First-principles data

## orthorhombic S1 Sc2 Se2 (space group No. 70)
r2SCAN meta-GGA results
atomic volume: 23.2 Å³ per atom

## monoclinic Nb2 O6 Sc1 (space group No. 14)
r2SCAN meta-GGA results
atomic volume: 11.9 Å³ per atom

## orthorhombic rubidium germanium tribromide (space group No. 33)
r²SCAN+rVV10 results
atomic volume: 33.9 Å³ per atom
experiment: volume 34.80 Å³/atom (diffraction)

## Zr2MoO6 (space group P-1)
HSE06 hybrid DFT results
atomic volume: 11.2 Å³ per atom

## CaLuCuS3 (space group Cmcm)
HSE06 hybrid DFT results
atomic volume: 20.1 Å³ per atom

## BaIn2 (space group Imma)
r2SCAN meta-GGA results
atomic volume: 32.6 Å³ per atom

## tetragonal Co4 Mn3 Si1 (space group No. 139)
r2SCAN meta-GGA results
atomic volume: 11.2 Å³ per atom

## Fe6Ga5 (space group C2/m)
r2SCAN meta-GGA results
atomic volume: 13.2 Å³ per atom

## YInS3 (space group Pnma)
r²SCANh results
atomic volume: 22.0 Å³ per atom

## monoclinic Ge2 K2 O7 Zr1 (space group No. 15)
r2SCAN meta-GGA results
atomic volume: 14.5 Å³ per atom
experiment: volume 14.42 Å³/atom (diffraction)

## rhombohedral tellurium disulfide (space group No. 166)
r²SCAN+rVV10 results
atomic volume: 24.9 Å³ per atom

## tetragonal B2 Hf1 V2 (space group No. 139)
r2SCAN meta-GGA results
atomic volume: 11.4 Å³ per atom

## SbTeBr (space group Pnma)
r²SCAN+rVV10 results
atomic volume: 32.8 Å³ per atom

## Mn3FeCo4 (space group P4/mmm)
r2SCAN meta-GGA results
atomic volume: 11.5 Å³ per atom

## orthorhombic Ga1 La2 Ni1 (space group No. 38)
r²SCAN+rVV10 results
atomic volume: 24.6 Å³ per atom

## monoclinic C6 N4 O1 (space group No. 14)
r²SCAN+D4 results
atomic volume: 14.5 Å³ per atom
experiment: volume 14.86 Å³/atom (100 K, diffraction)

## orthorhombic Pt1 Y3 (space group No. 62), no spin
r2SCAN meta-GGA results
atomic volume: 27.9 Å³ per atom

## La2RuC4 (space group Ibam)
r2SCAN meta-GGA results
atomic volume: 15.8 Å³ per atom

## orthorhombic Ag1 Te5 (space group No. 63)
r²SCAN+rVV10 results
atomic volume: 29.4 Å³ per atom

## monoclinic B18 H16 S2 (space group No. 14)
r2SCAN meta-GGA results
atomic volume: 11.3 Å³ per atom
experiment: volume 10.87 Å³/atom (diffraction)

## monoclinic Fe7 Hf2 (space group No. 12)
r2SCAN meta-GGA results
atomic volume: 13.7 Å³ per atom

## tetragonal Al1 K1 Te2 (space group No. 140)
r²SCAN+rVV10 results
atomic volume: 31.7 Å³ per atom

## orthorhombic calcium hafnium sulfide (space group No. 62)
r2SCAN meta-GGA results
atomic volume: 21.9 Å³ per atom

## cubic Cu5 Pd3 (space group No. 229)
r2SCAN meta-GGA results
atomic volume: 12.8 Å³ per atom

## hexagonal pentatitanium trisilicide (space group No. 193)
r2SCAN meta-GGA results
atomic volume: 15.3 Å³ per atom
experiment: volume 15.57 Å³/atom (diffraction)

## tetragonal La1 Nb1 Si1 (space group No. 129), no spin
r2SCAN meta-GGA results
atomic volume: 23.2 Å³ per atom

## γ-silver monoiodide
r2SCAN meta-GGA results
atomic volume: 35.5 Å³ per atom
experiment: volume 34.31 Å³/atom (diffraction)

## monoclinic titanium triselenide (space group No. 11)
optB86b-vdW results
atomic volume: 21.3 Å³ per atom

## HfMoP (space group P-62m)
r2SCAN meta-GGA results
atomic volume: 15.6 Å³ per atom

## orthorhombic Ag2 Cs2 Te4 Zr1 (space group No. 21)
HSE06+D3 results
atomic volume: 34.3 Å³ per atom
experiment: volume 35.74 Å³/atom (diffraction)

## triclinic Li2 S3 Sb1 (space group No. 2)
r2SCAN meta-GGA results
atomic volume: 21.9 Å³ per atom

## tetragonal Ag2 Mg1 Se4 Si1 (space group No. 82)
r²SCAN+rVV10 results
atomic volume: 24.7 Å³ per atom